Calculated properties

According to SevenNet-l3i5 (machine-learned potential), Ag2Cu (space group I4/mmm) (remark: without LO-TO splitting) has a highest Γ-point phonon frequency of 170 cm^-1.

At the DFT-r2SCAN level, Y3NiZn2Al3 (space group P-62m) shows a ΔEf of -0.59 eV per atom.

According to DFT (LDA), AlKC2O6 (space group R-3, #148) has a ΔEf of -2.21 eV per atom.

According to DFT-r2SCAN, CsBC (space group P-6m2) has a ΔEf of 0.74 eV per atom.

According to DFT-PBEsol, rock-salt barium oxide (at 2 gigapascals) (remark: without LO-TO splitting) has a highest Γ-point phonon frequency of 94 cm^-1. Experiment gives BaO (Fm-3m) at ambient pressure a highest zone-centre phonon of 146 cm⁻¹ (infrared TO mode).

At the PET-OMAD-S (machine-learned potential) level, Al2AuPt (space group Fm-3m, #225) shows a ΔEf of -0.61 eV per atom.

According to DFT-HSE06, Zn3LaAl8 (space group P3m1) (remark: doubtful: it includes the strain energy of another functional's geometry) has a ΔEf of 0.01 eV per atom.

At the DFT-r2SCAN level, SnV2 (space group I4/mmm, #139) ((100) plane strained biaxially by -2%) (remark: without LO-TO splitting) shows a highest Γ-point phonon frequency of 275 cm^-1.

At the DD-RSH-CAM level, LuZnNO (space group Pmma, #51) shows a calculated energy gap of 2.81 eV.

According to DFT-r2SCAN, rhombohedral AlBiO3 (space group R3c, #161) has a bulk modulus B0 of 140 GPa.

According to PET-OMat-S (machine-learned potential), cesium silver bismuth bromide (Cs2AgBiBr6) (space group Fm-3m, #225) ((001) plane strained biaxially by +1.5%) has a mean atomic volume of 38.4 Å³ per atom.

At the HSE06+D3 level, GaBNAs (space group P-6m2, #187) ((0001) plane strained biaxially by -1%) shows a calculated energy gap of 0.54 eV.

At the DFT (LDA) level, CaSiO2S (space group P4mm, #99) (remark: doubtful: it includes the strain energy of another functional's geometry) shows a ΔEf of -2.52 eV per atom.

At the SCAN+rVV10 level, BaSrPd2Ge6 (space group Amm2) shows a calculated energy gap of 0.00 eV.

According to DFT-r2SCAN, Ti2Pd3 (space group C2/m) has a ΔEf of -0.59 eV per atom.

According to optB88-vdW, Cu8Ge (space group I4/mmm, #139) (remark: doubtful: it includes the strain energy of another functional's geometry) has a ΔEf of 0.03 eV per atom.

According to AM05, NaLiZnSe2 (space group P3m1) has a lowest optical phonon frequency at Γ (imaginary shown as negative) of 74.67 cm^-1.

According to DFT-r2SCAN, ordered Mg0.5Zn0.5Se0.5Te0.5 (space group R3m, #160) has a ΔEf of -0.99 eV per atom.

According to DFT-PBEsol, NiRu2Sc3 (space group P4/mmm, #123) has a N(E) within ~0.2 eV of EF of 0.391 states/eV per atom, an arithmetic mean of the Voigt and Reuss shear moduli of 62.05 GPa, an E_Hill of 162.5 GPa, an elastic stiffness coefficient c11 of 255.3 GPa, an elastic stiffness coefficient c12 of 88.99 GPa and an elastic stiffness coefficient c13 of 86.58 GPa.

According to MACE-MPA-0 (machine-learned potential), LiIrSe2 (space group R-3m) has an elastic stiffness coefficient c44 of 9.40 GPa, a Poisson's ratio from the Hill-averaged bulk and shear moduli of 0.341, an isotropic aggregate VP of 3.259 km s⁻¹, an aggregate shear-wave velocity VS of 1.603 km s⁻¹ and a Debye temperature derived from elastic moduli of 202.1 K.

According to DFT-r2SCAN, Zn2MgO3 (space group Cmc2_1, #36) has a mean atomic volume of 11.8 Å³ per atom.

At the DD-r2SCANH level, 2H-molybdenum ditelluride shows a calculated minimum direct band gap of 1.343 eV. Experimentally, it has a smallest direct gap of 1.06 eV (spectroscopic ellipsometry).

At the PET-OMat-S (machine-learned potential) level, Ag4PdSr (space group P-6m2, #187) shows an elastic stiffness coefficient c44 of 27.54 GPa, a Poisson's ratio from the Hill-averaged bulk and shear moduli of 0.319, an isotropic aggregate VP of 3.643 km s⁻¹, an aggregate shear-wave velocity VS of 1.880 km s⁻¹ and a Debye temperature derived from elastic moduli of 225.5 K.

At the DFT-r2SCAN level, Cd2YSi2 (space group I4/mmm) shows a calculated energy gap of 0.00 eV.

At the DFT-PBEsol level, B3P2Sb (space group P3m1) (+1% biaxial strain in the (0001) plane) shows a mean atomic volume of 13.8 Å³ per atom.

According to DFT-r2SCAN, Rh2CuAl (space group I4/mmm) (on the lattice of Pt2CuAl) has an avg. NN distance rNN of 2.637 Å and a ⟨d⟩ from the Rh site to its 12 NNs of 2.702 Å.

At the DFT-HSE06 level, Y2EuO4I (space group P4/mmm, #123) (fixed EuSb2O4I cell) shows a largest on-site spin moment of 5.988 Bohr magnetons.

At the WC level, ordered PbSnS0.5Se1.5 (space group Pmm2, #25) shows a calculated energy gap of 0.00 eV.

At the DFT-HSE06 level, BiIn4 (space group P-3m1, #164) (uniaxially strained by -0.8% along [1-100]) shows a calculated energy gap of 0.00 eV.

At the AM05 level, CoV3Hf2 (space group R-3m, #166) (uniaxially strained by -1% along [11-20]) shows a N(E) within ~0.2 eV of EF of 0.837 states/eV per atom.

According to DFT-PBEsol, Be2HgSnTe4 (space group P3m1, #156) (remark: without LO-TO splitting) has a highest Γ-point phonon frequency of 447 cm^-1.

According to MS0, Ir7Fe (space group Fm-3m, #225) (remark: not the ground state) has a N(E) within ~0.2 eV of EF of 0.767 states/eV per atom, a degree of spin polarisation around EF of 14.08 % and a largest on-site spin moment of 3.367 Bohr magnetons.